{"compound": "As1 P1 Rh1", "space_group": "P2₁/c, No. 14", "system": "(110) surface, 8.0 Å thick", "method": "DFT-PBEsol", "surface energy [J m-2]": 1.68}
{"compound": "LiLuC2O6", "space_group": "R-3", "method": "DFT-HSE06", "computed maximum gap around the Fermi energy [eV]": 6.570, "computed E_LUMO − E_HOMO [eV]": 6.570}
{"compound": "Br3 Cs1 Sr1", "space_group": "R3c, No. 161", "system": "(112̄0) surface, 4.2 Å thick", "method": "DFT-HSE06", "remark": "doubtful: it includes the strain energy of another functional's geometry", "surface energy [J m-2]": 0.20}
{"compound": "wurtzite MgSe", "system": "Rh(Mg), 1-in-24 replacement", "method": "DFT-PBEsol", "substitution energy [eV]": 4.15}
{"compound": "Ag3 Pd1 Sc4", "space_group": "P4/mmm, No. 123", "system": "(110) surface, 9.4 Å thick", "method": "HSE03", "computed E_gap [eV]": 0.00}
{"compound": "Ag1 Au2 Mg2", "space_group": "P4/mbm, No. 127", "system": "Au(Mg)⁰, 30-atom host supercell, chemical potentials taken from the elemental phases", "method": "DFT-PBEsol", "E_form [eV]": 1.06}
{"compound": "HfZr2TiS8", "space_group": "P2", "method": "rev-vdW-DF2", "V/N [A^3/atom]": 21.4}
{"compound": "As3 Ba2 Cu3 Sr1", "space_group": "R32, No. 155", "method": "DFT-PBEsol", "N(E) within ~0.4 eV of EF [states/eV per atom]": 0.303, "GH [GPa]": 37.91, "isotropic Young's modulus in the Voigt–Reuss–Hill (VRH) scheme [GPa]": 94.25, "highest zone-center phonon frequency of the computed cell [1/cm]": 220.4, "ΔH_mix relative to SrCuAs (P6̄m2) and BaCuAs (P6̄m2) [meV/atom]": 8.729, "Poisson's ratio (Hill)": 0.243}
{"compound": "Mg5 Zn1", "space_group": "R32, No. 155", "method": "DFT-HSE06", "remark": "doubtful: it includes the strain energy of another functional's geometry", "formation enthalpy [eV atom⁻¹]": 0.00}
{"compound": "Mg1 Ti1 Zn1", "space_group": "P4/nmm, No. 129", "system": "(100) surface, 7.9 Å thick", "method": "DFT-r2SCAN", "N(E) within ~0.2 eV of EF [states/eV per atom]": 0.766}
{"compound": "Al1 As1 Ga1 Sb1", "space_group": "Pmm2, No. 25", "system": "(100) surface, 18.8 Å thick", "method": "DFT-r2SCAN", "surface energy [J m-2]": 0.67}
{"compound": "Al1 Ga2 Li3 O6", "space_group": "C2/m, No. 12", "system": "Al(Ga)⁰, 36-atom host supercell, chemical potentials taken from the elemental phases", "method": "PET-OMat-S+D3(BJ) (machine-learned potential)", "E_form [eV]": -3.03}
{"compound": "O5 Sc2 Zn2", "space_group": "R3m, No. 160", "system": "V(O)⁰ (site 5 of 5), 36-site supercell", "method": "DFT-r2SCAN", "average outward movement of the atoms coordinating the defect site [angstrom]": -0.057, "maximum atomic displacement in the host lattice [angstrom]": 0.452}
{"compound": "Mn1 Nb3 Se6", "space_group": "P6₃22, No. 182", "method": "DFT-PBEsol", "N(E) within ~0.4 eV of EF [states/eV per atom]": 0.408, "maximum spin magnetic moment on a single atom [μB]": 3.711}
{"compound": "Ga3 In1 P1 Sb3", "space_group": "P1, No. 1", "method": "DFT-HSE06", "remark": "doubtful: it includes the strain energy of another functional's geometry", "formation enthalpy [eV atom⁻¹]": -0.23}
{"compound": "P2 W1", "space_group": "Cmc2₁, No. 36", "system": "Sr(W), 1-in-12 replacement", "method": "r2SCAN+SOC", "N(E) within ~0.4 eV of EF [states/eV per atom]": 0.245}
{"compound": "L12 TiPd3", "space_group": "Pm-3m", "system": "Sn substituting for Ti, 1 in 8", "method": "DFT-PBEsol", "substitution energy [eV]": 0.53}
{"compound": "Al1 Mg4 Pd1", "space_group": "I422, No. 97", "system": "(100) surface, 16.8 Å thick", "method": "DFT-PBEsol", "workfunction [eV]": 3.53}
{"compound": "Al2 Co1 Hf1", "space_group": "P4/mmm, No. 123", "system": "Ta(Hf), 1-in-8 replacement", "method": "PBEsol+DMFT", "largest long-lived d-shell local moment in the paramagnetic state [μB]": 0.315, "largest equal-time local magnetic moment of any d shell [μB]": 1.351}
{"compound": "Ca1 O4 W1", "space_group": "P2/c, No. 13", "method": "MACE-MPA-0 (machine-learned potential)", "V/N [A^3/atom]": 13.6, "expt.": "Ca1 O4 W1 (I41/a): volume = 13.04 Å³/atom (298 K, diffraction)"}
{"compound": "MoCoSi", "space_group": "F-43m", "system": "(110) surface, 7.8 Å film", "method": "DFT (LDA)", "remark": "doubtful: it includes the strain energy of another functional's geometry", "surface energy [J m-2]": 2.37}
{"compound": "Pd4 Te1", "space_group": "P4̄2₁c, No. 114", "system": "(110) surface, 15.2 Å thick", "method": "PET-OMat-S (machine-learned potential)", "surface energy [J m-2]": 0.52}
{"compound": "Ga1 In1 O6 W1", "space_group": "P4̄2₁m, No. 113", "method": "HISS", "computed maximum gap around the Fermi energy [eV]": 3.745, "computed E_LUMO − E_HOMO [eV]": 3.745}
{"compound": "C1 Cr2 Ga1", "space_group": "R3̄m, No. 166", "system": "(112̄0) surface, 5.7 Å thick", "method": "DFT-PBEsol", "remark": "doubtful: differences from other cells or methods may come from unequal k-meshes, smearings or other settings", "maximum spin magnetic moment on a single atom [μB]": 1.787}
{"compound": "BaIr2As2", "space_group": "I4/mmm", "system": "(100) surface, 8.1 Å film", "method": "DFT-PBEsol", "surface energy [J m-2]": 0.95}
{"compound": "Hf5 Si4", "space_group": "P4₁2₁2, No. 92", "system": "Sb(Si) (site 1 of 2), 1-in-16 replacement", "method": "DFT-HSE06", "remark": "doubtful: it includes the strain energy of another functional's geometry", "substitution energy [eV]": 1.06}
{"compound": "Ti4WGe3", "space_group": "C2/c", "system": "neutral Ge vacancy (next to 8 Ti and 2 W), 32-atom cell", "method": "vdW-DF-cx", "N(E) within ~0.4 eV of EF [states/eV per atom]": 0.894}
{"compound": "Au1 C2 Ga1 Ti4", "space_group": "P6̄m2, No. 187", "system": "(112̄0) surface, 4.6 Å thick", "method": "DFT-r2SCAN", "workfunction [eV]": 3.70}
{"compound": "Ni4 Sc2 Si4 Zr1", "space_group": "Immm, No. 71", "method": "HISS", "N(E) within ~0.4 eV of EF [states/eV per atom]": 0.321}
{"compound": "Cu1 F3 Na1", "space_group": "Pnma, No. 62", "method": "PBEsol+U", "remark": "doubtful: the run may have ended in a false, metastable or unconverged electronic or spin state", "net magnetization [Bohr magnetons per atom]": 0.00}
{"compound": "Sc1 Zn2", "space_group": "P6₃/mmc, No. 194", "method": "PET-OMat-S (machine-learned potential)", "formation enthalpy [eV atom⁻¹]": -0.34}
{"compound": "CdZn3O4", "space_group": "Pm", "system": "Cu substituting for Cd (site 2 of 2), 1 in 4", "method": "DFT-HSE06", "computed maximum gap around the Fermi energy [eV]": 1.991, "computed E_LUMO − E_HOMO [eV]": 1.991, "total spin moment ms of the cell [μB]": 1, "maximum spin magnetic moment on a single atom [μB]": 0.763, "expt.": "CdZn3O4 (alloy, P63mc): band gap = 2.46 eV (film, near-band-edge luminescence)"}